Simulation summary

monoclinic ordered Hf₀.₂₅Ti₀.₇₅N (space group C2/m), +1.2% biaxial strain in the (100) plane by GFN1-xTB (tight binding) -> cell volume per atom 9.6 A^3/atom
SnGeN2 (space group P-6m2) by DFT-LDA -> cell volume per atom 14.8 A^3/atom
tetragonal As₄CZr₄ (space group I4/mmm) by GGA-PBEsol -> cell volume per atom 25.7 A^3/atom
monoclinic ordered PtGe₀.₁₂₅Si₀.₈₇₅ (space group Pm) by SevenNet-l3i5 (machine-learned potential) -> cell volume per atom 15.6 A^3/atom
Co3Pd2Ni2 (space group R3m), +1.6% biaxial strain in the (0001) plane by EAM (force field) -> cell volume per atom 12.6 A^3/atom
cubic Eu₄MgPt (space group F-43m) by PBE+U -> cell volume per atom 34.7 A^3/atom
hexagonal Ga₂Th (space group P6/mmm), +0.75% biaxial strain in the (0001) plane by r²SCAN -> cell volume per atom 22.4 A^3/atom [lab value: unstrained Ga2Th (P6/mmm): volume = 22.17 Å³/atom (diffraction)]
trigonal As₃Ga₆NP₂ (space group P3m1) by PET-OMat-S (machine-learned potential) -> cell volume per atom 20.8 A^3/atom
tetragonal AlCo₂Mo (space group P4/mmm) by SevenNet-0 (machine-learned potential) -> cell volume per atom 12.3 A^3/atom
cubic AsCuLi₂ (space group Fm-3m) by PW91 -> cell volume per atom 13.7 A^3/atom
trigonal Cd₃O₂S (space group P-3m1) by GGA-PBEsol -> cell volume per atom 15.1 A^3/atom
Fe8Co5Pd3 (space group Cmm2), +3% biaxial strain in the (001) plane by GGA-PBE -> cell volume per atom 12.9 A^3/atom
wurtzite indium phosphide by Vashishta (force field) -> cell volume per atom 25.8 A^3/atom [lab value: InP (F-43m): volume = 25.27 Å³/atom (diffraction)]
monoclinic GeN₂OSi (space group P2₁) by GGA-PBEsol -> cell volume per atom 12.9 A^3/atom
Zn4TeSSe2 (space group P3m1), -2% biaxial strain in the (0001) plane by DFT-LDA -> cell volume per atom 21.3 A^3/atom
cubic AgAu₂Pt (space group F-43m) by r²SCAN -> cell volume per atom 17.0 A^3/atom
MoSTe (space group P-3m1), -0.8% biaxial strain in the (0001) plane by PBE+D3(BJ) -> cell volume per atom 20.3 A^3/atom
YSc3AlInP6 (space group Pmm2) by GGA-PBEsol -> cell volume per atom 19.1 A^3/atom
tetragonal NbO₆Sr₂Ti (space group P4/mmm) by GGA-PBEsol -> cell volume per atom 12.4 A^3/atom
rhombohedral ClN₂O (space group R-3m) by rev-vdW-DF2 -> cell volume per atom 13.2 A^3/atom
cubic HfPtSi (space group F-43m) by DFT-LDA -> cell volume per atom 18.0 A^3/atom [lab value: HfPtSi (Pnma): volume = 15.91 Å³/atom (diffraction)]
orthorhombic GeNiPtSi (space group Pmn2₁) by GGA-PBEsol -> cell volume per atom 14.1 A^3/atom
orthorhombic Ag₂GePbS₄ (space group Ama2) by GGA-PBEsol -> cell volume per atom 24.1 A^3/atom
tetragonal FH₂In (space group P4/mmm) by SevenNet-0 (machine-learned potential) -> cell volume per atom 15.5 A^3/atom
tetragonal O₂Sc₂Se (space group I4/mmm) by GGA-PBEsol -> cell volume per atom 14.4 A^3/atom
rhombohedral indium monoselenide (InSe) (space group R3m), -0.75% biaxial strain in the (0001) plane by CHGNet 0.3.0+D3(BJ) (machine-learned potential) -> cell volume per atom 28.9 A^3/atom
tetragonal lead zirconate (PbZrO₃) (space group P4mm) by GGA-PBE -> cell volume per atom 15.0 A^3/atom [lab value: PbZrO3 (Pbam): volume = 14.25 Å³/atom (300 K, diffraction)]
tetragonal Ge₂HfSi (space group P-4m2) by DFT-LDA -> cell volume per atom 23.7 A^3/atom
monoclinic Ba₂BiO₆Ta by GGA-PBEsol -> cell volume per atom 15.5 A^3/atom
monoclinic LaO₇ScSi₂ (space group C2) by SevenNet-0 (machine-learned potential) -> cell volume per atom 13.1 A^3/atom
monoclinic ordered Ge₀.₃Si₀.₇ (space group Cm), -0.8% uniaxial strain along [010] by SevenNet-l3i5 (machine-learned potential) -> cell volume per atom 21.3 A^3/atom
Al6N5P (space group P3m1) by GGA-PBEsol -> cell volume per atom 11.7 A^3/atom